The (110) surface of Ba2LaAu in P4mm (5.5 Å film) was studied in DFT (PBEsol), where its work function equals 2.41 eV.
The point defect Ba_La in AlCo4La in P-6m2, hexagonal (sublattice concentration 1/6) was studied in DFT (PBEsol), where its density of states within about 0.4 eV of the Fermi level equals 1.188 states/eV per atom, its spin polarisation near the Fermi level equals -56.25 %, its net spin moment of the cell equals 24.24 μB and its largest spin moment on one atom equals 1.466 μB.
The (100) surface of VAu3 in P4/nmm (4.7 Å film) was studied in HSE06 hybrid DFT (remark: doubtful: it includes the strain energy of another functional's geometry), where its surface energy equals 1.10 J/m².
The point defect In_Sc (q = 0) (site 2 of 2) in Al2InScN4 in P3m1, trigonal (48-atom simulation cell) was studied in r2SCAN meta-GGA, where its mean outward shift of the defect site's first shell of neighbours equals 0.063 Å and its largest shift of a host atom equals 0.070 Å.
GaCoGe in F-43m, cubic was studied in PET-OMat-S (machine-learned potential), where its bulk modulus equals 113 GPa.
Within DFT (PBEsol), RhPtNiAl3 in P4mm is found to have a lattice constant a of 2.925 Å and a lattice constant c of 9.170 Å.
A vanadium-for-Pt substitution (site 1 of 2) in a sheet of Pt2SnTiSe8 (sublattice concentration 1/6) was studied in HSE06 hybrid DFT, where its computed widest gap near the Fermi level equals 1.073 eV, its computed gap between filled and empty levels equals 1.073 eV, its net spin moment of the cell equals 1 μB and its largest spin moment on one atom equals 1.237 μB.
The (10-10) surface of CaPt2 in P63/mmc (9.3 Å film) was studied in r2SCAN meta-GGA, where its surface energy equals 1.39 J/m².
SnGe2 in I-4m2, tetragonal was studied in optB86b-vdW, where its density of states within about 0.4 eV of the Fermi level equals 0.083 states/eV per atom.
Within TPSS, the point defect V_Pb (q = 0) (site 4 of 4) in Pb6Se5Te in Pmmm, orthorhombic (vs. pure elements, 24 atoms/cell) is found to have a formation energy of 2.33 eV.
Within optB86b-vdW, the (100) facet of Al2GaAs3 in Pmn21, orthorhombic (thickness t = 10.0 Å) is found to have an ionization energy of 5.33 eV.
Within r2SCAN+SOC, the (11-20) facet of GaPd2La in R-3m, rhombohedral (thickness t = 13.1 Å) (remark: doubtful: it includes the strain energy of another functional's geometry) is found to have a surface energy of 1.18 J/m².
Within BEEF-vdW, a (010) thin film of Ni2ZrMg (approximately 10 Å thick, indexed in the ordered unit cell, with Cd on the outermost Mg sites) is found to have a computed band gap of 0.00 eV.
A (10-10) thin film of Cu2ScMg (approximately 11 Å thick, indexed in the ordered unit cell, with Ag on the outermost Cu sites) was studied in HISS+SOC, where its computed band gap equals 0.00 eV.
Within DFT (PBEsol), U2PdS4 in Fdd2 is found to have a largest spin moment on one atom of 1.742 μB.
Within r2SCAN+rVV10, TaO2 in P21/c is found to have a computed band gap of 0.25 eV. Experimentally, TaO2 (P42/mnm) has a band gap of 0.3 eV (film, spectroscopic ellipsometry).
PtRhCa6 in Amm2, orthorhombic was studied in HSE06 hybrid DFT, where its density of states within about 0.4 eV of the Fermi level equals 0.482 states/eV per atom.
Al2BaB2O7 in R32, rhombohedral was studied in r2SCAN meta-GGA, where its formation energy equals -3.11 eV per atom.
Within BEEF-vdW, TlCrO2Cl2 in Pmm2 is found to have a largest spin moment on one atom of 2.847 μB.
Within r2SCAN meta-GGA, the point defect Ti_Ca in ilmenite-type calcium tin oxide (sublattice concentration 1/8) is found to have a net spin moment of the cell of 1.926 μB.
The point defect Ir_Si in ditantalum silicide in I4/mcm, tetragonal (sublattice concentration 1/8) was studied in BEEF-vdW, where its substitution energy equals 0.44 eV.
Within optB86b-vdW, the (0001) facet of Co2Rh7 in P-31m, trigonal (thickness t = 12.8 Å) (remark: not the ground state) is found to have a work function of 5.30 eV.
Within DFT (PBEsol), the (110) facet of Sn2InSb in I-42d, tetragonal (thickness t = 9.3 Å) (remark: doubtful: the k-mesh, or the interpolation on it, may be too coarse) is found to have a work function of 4.14 eV.
Within r2SCAN meta-GGA, Mo4Ti3HfN4 in I4mm, tetragonal is found to have a bulk modulus of 262 GPa.